Within mBEEF, Ag2ZnGeS2Se2 in Fmm2 (remark: doubtful: it includes the strain energy of another functional's geometry) is found to have a formation energy from the elements of -0.37 eV per atom.
C14H14N4O6 in P-1 was studied in MS0, where its electron effective mass equals 4.63 m0.
Within N12-SX, Mg2CdBr6 in C2/m is found to have a theoretical lowest direct band-gap energy E_dir of 4.637 eV.
Y3P2Bi in P-3m1 (at 2 GPa) was studied in DFT (r2SCAN), where its unit-cell parameter a equals 4.084 Å, its lattice constant c equals 20.64 Å, its crystal density equals 5.989 g/cc, its nearest-neighbor distance averaged over all atoms equals 2.868 Å, its distance from phosphorus to the closest atom in its first coordination shell equals 2.807 Å and its maximum first-shell bond length around phosphorus equals 2.866 Å.
Within r2SCAN+rVV10, W2Ag in Fmmm is found to have a density of states within about 0.2 eV of the Fermi energy of 0.655 states/eV per atom and a ⟨vF⟩ of 5.427 10⁵ m/s.
Within HSE06+D3(BJ), SnPt2S2Se4 in P3m1 is found to have a volume per atom of 20.1 Å^3/atom.
Within HISS, Sc5P4S in I4/mmm (under 9 GPa) is found to have a theoretical band gap Eg of 0.00 eV.
Pd5Al3 in Cmmm was studied in DFT (PBEsol), where its volume per atom equals 14.1 Å^3/atom.
Mg3Zn3S2Se4 in P3m1 was studied in DFT (PBEsol), where its ΘD (elastic) equals 272.2 K.
C6H6N4O2 in P-1 ((001) biaxial strain, ε = -1.5%) was studied in rVV10, where its strain energy per atom equals 0.405 meV/atom and its ⟨σ∥⟩ (tension positive) equals -0.484 GPa.
BaSi7P10 in P1 ((001) biaxial strain, ε = -1.6%) was studied in DFT (PBEsol), where its volume per atom equals 19.6 Å^3/atom.
Within DFT (PBEsol), Au is found to have an extinction coefficient k at 193 nm of 1.383.
Within DFT (r2SCAN), YReFe4 in F-43m is found to have a magnetic moment per atom of 1.71 μ_B/atom.
chalcopyrite CdSnP2 ((001) in-plane biaxial strain of +3%, no out-of-plane cell relaxation) was studied in HSEsol, where its theoretical band gap Eg equals 0.73 eV. In the lab, unstrained CdSnP2 (I-42d) shows a band gap of 1.2 eV.
Within DFT (r2SCAN), Ti3V2N4 in C2/m (under 4 GPa) is found to have a density of states within about 0.2 eV of the Fermi energy of 0.266 states/eV per atom, a Voigt–Reuss–Hill shear modulus of 168.9 GPa, an E_Hill of 420.6 GPa, a Hill-averaged Poisson ratio of 0.245, a vL (polycrystal) of 9.398 km/s and a polycrystalline transverse sound velocity of 5.460 km/s.
Nb4SiC5 in R3m (on the lattice of Ge4SiC5) was studied in rev-vdW-DF2, where its density of states within about 0.2 eV of the Fermi energy equals 0.609 states/eV per atom.
H2HgF4 in C2/m was studied in r2SCAN-L, where its electron effective mass equals 0.69 m0.
rokühnite (H4FeO2Cl2) was studied in r2SCAN+rVV10, where its highest spin magnetic moment among all atomic sites equals 3.630 μB.
BeGa2Te4 in I-4 was studied in hybrid DFT (HSE06), where its theoretical lowest direct band-gap energy E_dir equals 1.895 eV and its harmonic average of the effective mass of holes over crystal directions equals 0.272 m0.
Within PET-MAD-S 1.6 (machine-learned potential), AuIn in P21/m is found to have a formation energy from the elements of -0.26 eV per atom. Experimentally, AuIn (phase not stated) has a formation enthalpy of -10.8 kcal/mol (298.15 K).
Al4N3P in R3m was studied in DFT (r2SCAN), where its volume per atom equals 12.4 Å^3/atom.
ordered SnAs0.5P0.5 in Amm2 was studied in DFT (r2SCAN), where its density of states within about 0.4 eV of the Fermi energy equals 0.249 states/eV per atom.
Within r2SCAN+D4, C3H3N7O3 in P-1 ((100) biaxial strain, ε = +0.8%) is found to have a theoretical band gap Eg of 3.46 eV.
Ba3V2O8 in R-3m was studied in DFT (PBEsol) (remark: doubtful), where its electron effective mass equals 1.89 m0.
cubic quadruple perovskite SrMn7O12 was studied in DFT (PBEsol), where its magnetic moment per atom equals 1.34 μ_B/atom.
Within DFT-LDA, CaF2-type PtAl2 (uniaxial [111] strain of +1%) is found to have a volume per atom of 17.0 Å^3/atom. Measurements on unstrained PtAl2 (Fm-3m) find a volume of 17.20 Å³/atom (diffraction).
Within DFT (PBEsol), Zn2Sb2O7 in C2/m (-1.2% uniaxial strain along [001]) is found to have a harmonic average of the effective mass of holes over crystal directions of 2.578 m0, a strain energy per atom of 0.276 meV/atom and an applied uniaxial stress (σ > 0 for tension) of -0.384 GPa.
Within DFT (r2SCAN), Ti2WMoCo8 in P3m1 (remark: doubtful) is found to have an elastic stiffness c13 of 138.8 GPa, an elastic stiffness c33 of 336.6 GPa, an elastic stiffness c44 of 64.08 GPa, a highest spin magnetic moment among all atomic sites of 1.777 μB, a Hill-averaged Poisson ratio of 0.332 and a vL (polycrystal) of 5.735 km/s.
Within WC, PdCoPt2 in P4/mmm is found to have a magnetic moment per atom of 0.72 μ_B/atom.
Within DFT (r2SCAN), VSn in P213 (on the lattice of VGe) is found to have a nearest-neighbor distance averaged over all atoms of 2.487 Å and a mean Sn-site bond distance (CN = 13) of 2.779 Å.
Sr2Au3Ag4 in Fmmm (uniaxial [001] strain of -0.75%) was studied in MACE-MPA-0 (machine-learned potential), where its volume per atom equals 22.4 Å^3/atom.
N in P63/mmc was studied in PET-MAD-S 1.6+D3(BJ) (machine-learned potential), where its energy relative to the R-3c phase equals 9.68 meV/atom.